Calculated properties

Q: What does HSE06 hybrid DFT give for SrBe2WO6 (space group I41/a)?
A: The calculated smallest direct gap is 4.88 eV and the bandgap calculated with spin–orbit coupling (SOC) is 4.79 eV.

Q: What does HSE06 hybrid DFT give for PbMgOCl$_{2}$ (space group C2/m, no. 12)?
A: The calculated smallest direct gap is 3.82 eV.

Q: What does HSE06 hybrid DFT give for Ta$_{4}$O$_{7}$Cl$_{5}$ (space group Pmmm, no. 47)?
A: The calculated smallest direct gap is 1.80 eV.

Q: What does HSE06 hybrid DFT give for La$_{2}$LuCl$_{9}$ (space group P321, no. 150)?
A: The calculated smallest direct gap is 6.50 eV, the theoretical density is 2.60 g/cm3 and the energy relative to the most stable decomposition products is 52 meV/atom.

Task: estimate the r2SCANh result for Li$_{2}$ZnO$_{2}$ (space group P2/m, no. 10).
Answer: calculated smallest direct gap 3.90 eV, theoretical density 3.92 g/cm3 and energy relative to the most stable decomposition products 80 meV/atom

Task: estimate the HSE06 hybrid DFT result for KBa2InS4 (space group Ama2).
Answer: calculated smallest direct gap 3.58 eV

Task: estimate the HSE06 hybrid DFT result for CsCuF$_{4}$ (space group I4/mcm, no. 140).
Answer: calculated smallest direct gap 4.28 eV and theoretical density 3.61 g/cm3

Task: estimate the HSE06 hybrid DFT result for BaZnSiS$_{4}$ (space group Ama2, no. 40).
Answer: calculated smallest direct gap 4.01 eV

Experiment gives LaLuO3 (Pnma) an optical gap of 5.6 eV (at an unstated temperature, on a single crystal).
Q: What does r2SCANh give for LaLuO3 (space group Pnma)?
A: The calculated smallest direct gap is 5.91 eV, the theoretical density is 8.23 g/cm3 and the energy relative to the most stable decomposition products is -12 meV/atom.

Task: estimate the HSE06 hybrid DFT result for CuIn$_{3}$As$_{2}$Se$_{2}$ (space group Pm, no. 6).
Answer: calculated smallest direct gap 0.37 eV

Task: estimate the HSE06 hybrid DFT result for ReCl4 (space group C2).
Answer: calculated smallest direct gap 2.47 eV

Task: estimate the HSE06 hybrid DFT result for Cs$_{4}$Sn$_{2}$I$_{7}$Br$_{5}$ (space group Pm, no. 6).
Answer: calculated smallest direct gap 1.26 eV

Q: What does r2SCAN meta-GGA give for Sr2BiNiO6 (space group I4/m)?
A: The calculated smallest direct gap is 0.37 eV.

Q: What does HSE06 hybrid DFT give for Cs$_{3}$Al$_{2}$F$_{9}$ (space group R$\bar{3}$m, no. 166)?
A: The calculated smallest direct gap is 8.36 eV.

Q: What does HSE06 hybrid DFT give for NaMgN (space group P2$_{1}$3, no. 198)?
A: The calculated smallest direct gap is 1.31 eV.

Task: estimate the HSE06 hybrid DFT result for AgLaTi$_{2}$O$_{6}$ (space group R32, no. 155).
Answer: calculated smallest direct gap 3.03 eV

Task: estimate the HSE06 hybrid DFT result for Pr$_{2}$(O$_{2}$)$_{3}$ (space group R$\bar{3}$c, no. 167) (remark: 4f levels left out).
Answer: calculated smallest direct gap 5.72 eV

Task: estimate the HSE06 hybrid DFT result for Cs$_{2}$PtF$_{6}$ (caesium hexafluoroplatinate(IV)) (space group Fm$\bar{3}$m, no. 225).
Answer: calculated smallest direct gap 5.16 eV and theoretical density 4.89 g/cm3

Task: estimate the HSE06 hybrid DFT result for PbSb$_{2}$Te$_{4}$ (space group R$\bar{3}$m, no. 166).
Answer: calculated smallest direct gap 0.41 eV

Q: What does r2SCAN+U give for Li$_{2}$Ni$_{3}$O$_{6}$ (space group C2/m, no. 12)?
A: The calculated smallest direct gap is 0.89 eV.

Task: estimate the DFT-LDA result for Mg$_{3}$Ir(CN)$_{3}$ (space group P6$_{3}$/m, no. 176).
Answer: calculated smallest direct gap 0.94 eV

Task: estimate the HSE06 hybrid DFT result for NaLi$_{2}$GaP$_{2}$ (space group I$\bar{4}$2d, no. 122).
Answer: calculated smallest direct gap 2.24 eV

Q: What does HSE06 hybrid DFT give for ordered Sr$_{0.5}$Ca$_{2.5}$P$_{2}$ (space group P$\bar{3}$m1, no. 164)?
A: The calculated smallest direct gap is 2.76 eV and the theoretical density is 2.48 g/cm3.

Q: What does HSE06 hybrid DFT give for NaTmTe$_{2}$ (space group R$\bar{3}$m, no. 166) (remark: 4f levels left out)?
A: The calculated smallest direct gap is 3.19 eV.

Task: estimate the HSE06 hybrid DFT result for BaThF$_{6}$ (space group P$\bar{6}$m2, no. 187).
Answer: calculated smallest direct gap 7.50 eV

Q: What does r2SCANh give for Li3ZnAlS4 (space group P21)?
A: The calculated smallest direct gap is 4.86 eV, the theoretical density is 2.40 g/cm3 and the energy relative to the most stable decomposition products is 33 meV/atom.

Task: estimate the HSEsol result for Li2ZnSiSe4 (space group Pmn21).
Answer: calculated smallest direct gap 2.96 eV, theoretical density 3.97 g/cm3 and energy relative to the most stable decomposition products 11 meV/atom

Task: estimate the r2SCAN+U result for Zr$_{8}$Mo$_{4}$O$_{16}$(PO$_{5}$)(PO$_{4}$)$_{7}$ (space group P1, no. 1).
Answer: calculated smallest direct gap 2.86 eV

Q: What does HSE06 hybrid DFT give for Rb$_{2}$GeAs$_{2}$ (space group Ibam, no. 72)?
A: The calculated smallest direct gap is 1.91 eV.

Q: What does r2SCAN+U give for Na$_{2}$NiIrO$_{4}$ (space group P2/m, no. 10)?
A: The calculated smallest direct gap is 0.43 eV.

Task: estimate the HSE06 hybrid DFT result for matlockite-type BaClF (space group P4/nmm).
Answer: calculated smallest direct gap 6.83 eV

Q: What does HSE06 hybrid DFT give for Cs2HgTa2O7 (space group Imm2)?
A: The calculated smallest direct gap is 2.88 eV.